First-principles data

r²SCAN run on trigonal K2TeO3 [P-3] finished: net magnetic moment μ = 0.00 μB per atom
r²SCAN+rVV10 run on tetragonal Zn2GaPN4 [I-4] finished: incompressibility = 204 GPa
r²SCAN+rVV10 run on monoclinic OsGa15Si8Te8 [C2] (remark: the magnetic order is undecided) finished: net magnetic moment μ = 0.03 μB per atom
HSE run on cubic Ba24W7O42(SO6) [Fm-3m] finished: mass per unit volume = 6.61 g/cc, formation energy with respect to competing phases = 135 meV/atom
RPA, on RPBE's structures run on antiperovskite Ni3InN, (100)-oriented surface, sites: 1 finished: RPA adsorption energy of H = -0.06 eV
r²SCAN run on Nb5Cu [P4/mmm], (102) surface finished: work function = 3.94 eV
r²SCAN run on triclinic Er2CuGe4O12 [P-1], (110)-oriented surface finished: E_surf = 0.85 J m⁻²
RPBE run on L12 Zr3Al (remark: −2.16 eV on another face) finished: RPBE adsorption energy of OH = -1.936 eV
r²SCAN run on Ti2GaO [P63/mmc], (10-10) surface finished: E_surf = 1.37 J m⁻²
r²SCAN run on Mg6Pt5Cu [P2/m] finished: cell volume per atom = 15.4 Å3/atom
r²SCAN+rVV10, against HSE06's band edges run on orthorhombic AsS [Pbcn], P in an interstitial position (P(i)) finished: position of the defect's donor level below E_CBM = 0.75 eV, acceptor energy level EA measured from the top of the valence band = 0.46 eV, distance of the deepest charge transition level from the closer band edge = 0.46 eV
r²SCAN run on orthorhombic NpSc5Ru6 [Cmmm], (010)-oriented surface (remark: on (010), with the saddle 0.73 eV below the gas) finished: r2SCAN activation energy for H2O dissociation from the gas phase = 0.00 eV
r²SCAN run on tetragonal Hf2Cu2Ga3 [I4/mmm] finished: formation energy from the elements = -0.30 eV atom⁻¹
r²SCAN+rVV10 run on monoclinic Ag3Sc(PO4)2 [C2/m] finished: cell volume per atom = 12.4 Å3/atom
GGA-PBEsol run on Ta2Mo2C3 [C2/m] finished: incompressibility = 250 GPa
HSE run on orthorhombic Rh2Cd2B [Cmcm] finished: theoretical band gap = 0.00 eV
r²SCAN run on monoclinic Fe5Ni2ZnSb16 [P2/m], (101)-oriented surface finished: E_surf = 0.79 J m⁻²
r²SCAN+U, scaled to measurement run on orthorhombic MgZn2S3 [Cmc21], ion: Mn2+, site: Zn finished: Mn²⁺ emission energy (r2SCAN+U) = 2.285 eV
r²SCAN run on cubic HfTaRe2 [Fm-3m] finished: cell volume per atom = 16.7 Å3/atom
r²SCAN run on D022 TaAl3 [I4/mmm], (110)-oriented surface finished: work function = 4.03 eV; vs experiment: TaAl3 (phase not stated): work function 3 eV (1500 K, approximate)
r²SCAN run on monoclinic Sc3Se2S2 [C2/m] finished: Wulff shape elongation = 1.02, flatness of the Wulff polyhedron = 1.191, percentage of total facet area from the dominant form in the equilibrium morphology = 61 %, Wulff-shape surface energy Σγ_hkl A_hkl/ΣA_hkl = 0.51 J m⁻², ΔEf (5 nm particle) = -1.997 eV atom⁻¹, sphericity of the Wulff shape = 0.83
r²SCAN run on tetragonal Sc2TiN3 [I4/mmm], (110)-oriented surface finished: E_surf = 1.32 J m⁻²
r²SCAN run on hexagonal ZrBeSi [P63/mmc], (20-23)-oriented surface finished: E_surf = 2.22 J m⁻²
r²SCAN run on rhombohedral PbMgO3 [R3c], (11-23)-oriented surface (remark: may be polar) finished: E_surf = 1.54 J m⁻²
r²SCAN+rVV10 run on orthorhombic La4Pt3Si [Pmm2], (111)-oriented surface finished: E_surf = 1.07 J m⁻²
HSE run on monoclinic Pb4TiO6 [Cc] finished: theoretical smallest valence-to-conduction band separation at the same k-point = 3.44 eV, theoretical band gap including spin-orbit coupling = 3.01 eV, mass per unit volume = 7.41 g/cc, formation energy with respect to competing phases = 85 meV/atom
r²SCAN run on tetragonal Pr4Cu3Bi8 [P-4m2] finished: mass per unit volume = 9.70 g/cc, formation energy with respect to competing phases = 31 meV/atom, total density of states (TDOS) at EF = 0.35 per eV per atom
r²SCANh run on antifluorite Mg2C finished: formation energy from the elements = 0.16 eV atom⁻¹
r²SCAN+rVV10 run on orthorhombic Cs2Ag2ZrTe4 [C222] finished: net magnetic moment μ = 0.00 μB per atom
r²SCAN run on rhombohedral Sc5C [R-3m] finished: cell volume per atom = 21.7 Å3/atom
r²SCAN run on tetragonal SmPtSi [I41md] finished: mass per unit volume = 9.94 g/cc, formation energy with respect to competing phases = -57 meV/atom, total density of states (TDOS) at EF = 0.62 per eV per atom
r²SCAN run on orthorhombic LaRhO3 finished: cell volume per atom = 12.5 Å3/atom; vs experiment: volume 12.43 Å³/atom (294 K, diffraction)